First-principles data

Li4BaP2 [R-3m] | DFT-r2SCAN | hole mass (harmonic mean over directions): 0.529 m_e
CaLa₂O₆Sn [R3] | EV93 | hole mass (harmonic mean over directions): 1.520 m_e
cubic cesium cadmium chloride | DFT-r2SCAN | computed band gap: 2.5 eV [expt.: CsCdCl3 (P63/mmc): optical gap = 4.75 eV (optical absorption)]
Ge₂Ru₃ [P-3m1] | DFT-HSE06 (remark: without LO-TO splitting) | highest zone-center phonon frequency: 260 cm⁻¹